When CdSnS<sub>2</sub> (No. 123) is calculated with GGA-PBEsol, the volume is 21.6 Å³/atom.
When VSnSe4 (P2/m) is calculated with PBE+D3(BJ), the volume is 22.4 Å³/atom.
When WAl<sub>2</sub>B<sub>2</sub> (No. 44) is calculated with GGA-PBEsol, the volume is 12.4 Å³/atom.
We ran MACE-MPA-0 (machine-learned potential) on Hf<sub>2</sub>TiVSi<sub>4</sub> (No. 25) and found that its volume is 16.1 Å³/atom.
When ordered InP<sub>0.5</sub>Sb<sub>0.5</sub> (No. 115) is calculated with PET-OMAD-S (machine-learned potential), the volume is 23.6 Å³/atom.
When MoSi<sub>2</sub>C<sub>3</sub> (No. 156) is calculated with r²SCAN, the volume is 11.2 Å³/atom.
When high-temperature clinoenstatite (MgSiO3) (C2/c) is calculated with rigid-ion Morse (force field), the volume is 11.0 Å³/atom. Experiment gives MgSiO3 (Pbca) a volume of 10.41 Å³/atom (diffraction).
We ran PET-OMat-S (machine-learned potential) on ZrTiNi<sub>2</sub>Si<sub>4</sub> (No. 6) (+4.5% biaxial strain in the (010) plane) and found that its volume is 14.5 Å³/atom.
When Sc3CdC (Pm-3m) is calculated with GGA-PBE, the volume is 19.1 Å³/atom.
When ZrMnFe (No. 8) is calculated with GGA-PBE, the volume is 14.3 Å³/atom.
When LiAgCO3 (Pm) is calculated with MACE-MPA-0 (machine-learned potential), the volume is 12.8 Å³/atom.
When Ba<sub>3</sub>Pb<sub>2</sub>O<sub>7</sub> (No. 139) is calculated with MACE-MPA-0+D3(BJ) (machine-learned potential), the volume is 17.2 Å³/atom.